At the DD-r²SCANH level, α-quartz silicon(IV) oxide (No. 154) (+3% shear strain between [0001] and [11-20]) shows a theoretical lowest direct band-gap energy E_dir of 10.62 eV. In the lab, unstrained SiO2 (P42/mnm) shows an optical gap of 8.75 eV (single crystal, 290 K, optical absorption threshold).
According to PBEsol+D3(BJ), ZnInGaSe3Te (No. 1) (-1.2% uniaxial strain along [100]) has a theoretical lowest direct band-gap energy E_dir of 1.098 eV.
At the hybrid DFT (HSE06) level, MgScAlHfO6 (No. 146) shows a theoretical lowest direct band-gap energy E_dir of 6.558 eV and a hole conductivity effective mass (directional harmonic mean) of 1.476 m_e.
At the GLLB-SC level, ordered Ga0.5Al0.375In0.125As0.75Sb0.25 (No. 8) (+2.4% uniaxial strain along [100]) shows a theoretical lowest direct band-gap energy E_dir of 0.702 eV.